Crystal & Symmetry & System & Method & Result & experimental value \\
\hline
hexagonal SiC (carborundum) & P6$_3$/mmc, #194 & - & non-SCC DFTB (tight binding) & ΔE relative to P63mc 1116 meV/atom & - \\
trigonal ZrTiN$_2$ & P3m1, #156 & +1% biaxial strain in the (0001) plane & LDA & density of electronic states g(E) within roughly 0.4 eV on either side of the Fermi level 0.367 states/eV per atom; energy difference ΔE with respect to the unstrained lattice 3.005 meV/atom; mean in-plane stress σ$_∥$ (positive = tensile) 4.539 GPa & - \\
L12 trinickel silicide & - & on the lattice of Ni3Ge & PBEsol & average band velocity magnitude at E$_F$ 1.612 10⁵ m/s; max. atomic spin moment m$_s$ 0.000 Bohr magnetons & - \\
Y2O3 & R-3c & +1.5% biaxial strain in the (0001) plane & PBE & wavenumber of the lowest-lying optical phonon at the Brillouin zone centre (negative if imaginary) 141.3 cm⁻¹; average electronic part of the relative permittivity 4.161; isotropically averaged refractive index n(λ → ∞) 2.040; double refraction (n$_e$ − n$_o$) -0.068 & unstrained Y2O3 (Ia-3): electronic permittivity 3.64, refractive index 1.89 (polycrystal, at 1060 nm) \\
orthorhombic Na$_2$CdVF$_7$ & Imma, #74 & - & r2SCAN & magnetic moment 0.2 μB/atom & - \\
orthorhombic Pb$_2$SnTiO$_6$ & Pmm2, #25 & - & r2SCAN & atomic volume 13 Å3/atom & - \\
trigonal TiSnSe & P3m1, #156 & - & PBEsol & density of electronic states g(E) within roughly 0.2 eV on either side of the Fermi level 0.595 states/eV per atom; average band velocity magnitude at E$_F$ 4.104 10⁵ m/s & - \\
PdTe2 & P-3m1 & - & PET-OMAD-S (machine-learned potential) & atomic volume 24 Å3/atom & volume 23.90 Å³/atom (113 K, diffraction) \\
LiCaPb & P-6m2 & - & r2SCAN & E$_{form}$ -0.6 eV per atom & - \\
orthorhombic In$_3$Sb$_2$As & C222, #21 & - & PBE & E$_{form}$ -0.1 eV per atom & - \\
trigonal InAlAsSb & P3m1, #156 & - & rSCAN & atomic volume 29 Å3/atom & - \\
monoclinic Mo$_2$TeS$_3$ & Cm, #8 & +1% uniaxial strain along [001] & LDA & orientationally averaged effective hole mass (harmonic average) 0.855 m_e & - \\
CsGeCl3 & Pm-3m & on the lattice of CsGeBr3 & r2SCAN & single-crystal elastic constant C44 10.43 GPa; ν$_{VRH}$ 0.203; isotropic aggregate V$_P$ 3.093 km s⁻¹; shear sound speed (polycrystalline) 1.889 km s⁻¹; Debye temperature derived from elastic moduli 192.0 K & - \\
ordered Ga0.875Al0.125Bi & P-4m2 & - & PBEsol & atomic volume 32 Å3/atom & - \\
trigonal W$_2$S$_3$Se & P$\bar{3}$m1, #164 & +1.2% biaxial strain in the (0001) plane & GFN1-xTB (tight binding) & calculated energy band gap 1.2 eV & - \\
tetragonal TlGaF$_4$ & I$\bar{4}$m2, #119 & - & r2SCAN & E$_{form}$ -2.5 eV per atom & - \\
hexagonal YPSe$_2$Te$_2$ & P$\bar{6}$m2, #187 & - & PBE+D3(BJ) & mass density 5.641 g/cm³; mean nearest-neighbor separation 2.822 Å; unit-cell edge length a 4.009 Å; length of lattice vector c 11.28 Å; mean P-site bond distance (CN = 6) 2.790 Å & - \\
hexagonal K$_6$ZnTe$_4$ & P6$_3$mc, #186 & - & GLLB-SC & electron effective mass 0.39 m_e & - \\
Ba2LaTaO6 & R-3 & -2.25% uniaxial strain along [0001] & HSE06@PBE & calculated energy band gap 5.2 eV & - \\
cubic BaTiO3 & Pm-3m & +1% uniaxial strain along [001] & PBEsol & orientationally averaged effective hole mass (harmonic average) 1.099 m_e; energy difference ΔE with respect to the unstrained lattice 0.983 meV/atom; σ (uniaxial, tension positive) 2.457 GPa & - \\
perovskite barium metastannate & - & +1% uniaxial strain along [001] & CHGNet 0.3.0+D3(BJ) (machine-learned potential) & atomic volume 14 Å3/atom & unstrained BaSnO3 (Pm-3m): volume 13.87 Å³/atom (diffraction) \\
Sn3SiO8 & C2/m & +1% biaxial strain in the (001) plane, other dimensions held & r2SCAN & orientationally averaged effective hole mass (harmonic average) 1.530 m_e; energy difference ΔE with respect to the unstrained lattice 3.131 meV/atom; mean in-plane stress σ$_∥$ (positive = tensile) 5.119 GPa & - \\
cinnabar-type mercury(II) telluride & - & - & GW (G0W0 from PBE) & calculated lowest direct band-gap energy E$_{dir}$ 0.918 eV & HgTe (F-43m): band gap 0.0 eV (300 K) \\
LuNi2B2C & I4/mmm & at 4 GPa & PBE & volume change -1.993 % & - \\